Calculated properties

Al₅As₆In₂Sb (R3m, #160), -1.5% isotropic strain within the (0001) plane by r2SCAN+D3(BJ) → volume 24 Å³/atom
Sn2Ge3S2Te3 (Cm) by PET-MAD-S 1.6 (machine-learned potential) → volume 27 Å³/atom
ordered Ga₂.₅Al₀.₅NSb₂ (P3m1, #156) by GGA-PBEsol → volume 23 Å³/atom
Cu₂Ni₄Sb₃Sn₃ (R32, #155) by r²SCAN → volume 18 Å³/atom
CdHg₂STe₂ (P3m1, #156) by GGA-PBEsol → volume 31 Å³/atom
CdMg₂ (C2/c, #15) by LDA → volume 20 Å³/atom
CuNi₂PdSc₄ (R3̄m, #166), +0.5% isotropic strain within the (101̄0) plane by HSE06 → volume 17 Å³/atom
AgAu₂La (I4/mmm, #139) by r2SCAN+SOC → volume 22 Å³/atom
BBr₂CsMgO₃Zn (R3, #146) by mBEEF → volume 26 Å³/atom
alpha-Sn (Fd-3m) by SOGGA → volume 34 Å³/atom; vs expt.: volume 34.19 Å³/atom (diffraction)
As₂NiPdZn₂ (P4̄m2, #115), under uniaxial strain of -1.5% in the [100] direction by PET-OMat-S (machine-learned potential) → volume 17 Å³/atom
BeS₂Zn (Pmc2₁, #26) by optB88-vdW → volume 17 Å³/atom